SCAN gives Ag2Se [P212121] a calculated gap between the highest occupied and lowest unoccupied levels of 0.000 eV.

DFT-PBE predicts that HfZrCu(100) surface [I4mm] (6.3-Å-thick slab) (remark: doubtful: it includes the strain energy of another functional's geometry) has a surface formation energy of 2.1 J/m^2.

DFT (LDA) gives HfSnO4 [P21/m] an enthalpy of formation of -2.9 eV atom⁻¹.

DFT-HSE06 predicts that a free-standing 2D crystal of Mg3Br5Cl (remark: doubtful: it includes the strain energy of another functional's geometry) has a ΔE_mix vs. isostructural 2D MgCl2 and 2D MgBr2 of 2.502 meV per atom.

rigid-ion Morse (force field) predicts that the (001) surface of ZrTiO4 (zirconium titanate) [P2/c] (5.1-Å-thick slab) has a surface formation energy of 1.4 J/m^2.

DFT (LDA) predicts that the (10-10) surface of hcp Hf [P63/mmc] (21.9 Å film) has a D(E) averaged from about 0.2 eV below to about 0.2 eV above EF of 1.052 states/eV per atom.

optB88-vdW gives Sn2TeSSe2 [P2/m] (remark: doubtful: it includes the strain energy of another functional's geometry) an enthalpy of formation of -0.3 eV atom⁻¹.

DFT-r2SCAN predicts that Zn substituting for Au in L12 AuAg3 [Pm-3m] (1 in 8) has a D(E) averaged from about 0.4 eV below to about 0.4 eV above EF of 0.262 states/eV per atom.

DFT-PBE predicts that Fe2Co3Al(110) surface [P4/mmm] (6.1-Å-thick slab) has an average nearest-neighbour interatomic distance of 2.412 Å, a vertical distance between the film's topmost and bottommost nuclei of 4.329 Å and a minimum interatomic distance of 2.379 Å.

DFT (LDA) predicts that Te incorporated on the Br sublattice (6-fold site) in Li6VBr8 [I4/mmm] (1 in every 16 substituted) has an a-axis lattice constant of 7.575 Å, a unit-cell parameter c of 10.77 Å, an average distance from the impurity site to the 6 nearest atoms of 2.679 Å and a relative change in volume per atom of 3.170 %.

DFT-PBEsol predicts that Zn substituting for Pt (site 1 of 3) in Co3Pt2Al [P2/m] (25% Zn) has a D(E) averaged from about 0.4 eV below to about 0.4 eV above EF of 1.167 states/eV per atom, a degree of spin polarisation around EF of -64.86 %, a total magnetization of the cell of 9.133 μB and a max. atomic spin moment ms of 1.511 μB.

DFT-PBEsol gives a sheet of Janus PtSSe [P3m1] (1 layer) (remark: doubtful: it includes the strain energy of another functional's geometry) an enthalpy of formation of -0.4 eV atom⁻¹.

DFT-r2SCAN predicts that Mg3LiAu2 [P-3m1] (remark: doubtful: it includes the strain energy of another functional's geometry) has an enthalpy of mixing ΔH_mix from the Pm-3m end members MgAu and MgLi of -124.2 meV per atom.

revTPSS gives SrPbZrRuO6 [I-4] a D(E) averaged from about 0.4 eV below to about 0.4 eV above EF of 0.267 states/eV per atom, a degree of spin polarisation around EF of -76.70 % and a max. atomic spin moment ms of 1.409 μB.

DFT-r2SCAN predicts that a free-standing 2D crystal of CdCl2 (cadmium chloride) [R-3m] (4-layer-thick film) has a calculated band-gap energy of 4.3 eV. Measurements on bulk CdCl2 (R-3m) find a band gap of 6.4 eV (single crystal, near-normal-incidence reflectance).

r2SCAN+rVV10 predicts that the (110) surface of cubic Cs3AlF6 [Fm-3m] (6.5 Å film) has a surface formation energy of 0.3 J/m^2.

DFT-PBEsol predicts that PdAuSn8 [C222] has an a-axis lattice constant of 6.490 Å, a lattice constant b of 11.56 Å, a unit-cell parameter c of 6.422 Å, a mass density of 8.636 g/cm3, an average nearest-neighbour interatomic distance of 2.793 Å and a minimum interatomic distance of 2.785 Å.

DFT-r2SCAN gives Pd2Au3Ag(100) surface [C2/m] (9.3-Å-thick slab) a surface formation energy of 1.1 J/m^2.

DFT-PBEsol gives wurtzite cadmium sulfide(10-10) surface [P6_3mc] (7.2-Å-thick slab) an average nearest-neighbour interatomic distance of 2.445 Å, a vertical distance between the film's topmost and bottommost nuclei of 5.258 Å and a minimum interatomic distance of 2.408 Å.

DFT-r2SCAN gives zinc-blende boron phosphide(110) surface (14.4-Å-thick slab) a calculated band-gap energy of 0.6 eV. When bulk BP (F-43m) is measured, the band gap is 2.0 eV (300 K).

DFT-PBE predicts that Li2Mg [I4/mmm] has a mass density of 1.056 g/cm3, an average nearest-neighbour interatomic distance of 2.929 Å, an a-axis lattice constant of 3.432 Å, a unit-cell parameter c of 10.20 Å, an average distance between Mg and its 12 nearest neighbours of 3.127 Å and an average distance between Li and its 12 nearest neighbours of 3.100 Å.

DFT-r2SCAN gives AlGaAsN [Pmm2] (remark: doubtful: it includes the strain energy of another functional's geometry) an enthalpy of mixing ΔH_mix from the P-4m2 end members Ga2AsN and Al2AsN of -7.861 meV per atom.

PBE+D3 gives the (010) surface of SnO2 (tin dioxide) [Pbca] (14.5-Å-thick slab) an electron affinity (EA) of 6.9 eV. Measurements on SnO2 (P42/mnm) find an electron affinity of 4.8 eV.

rev-vdW-DF2 gives a free-standing 2D crystal of GeBi2Te4 [R3m] (1-layer-thick film) (remark: doubtful) an electron affinity (EA) of 5.2 eV.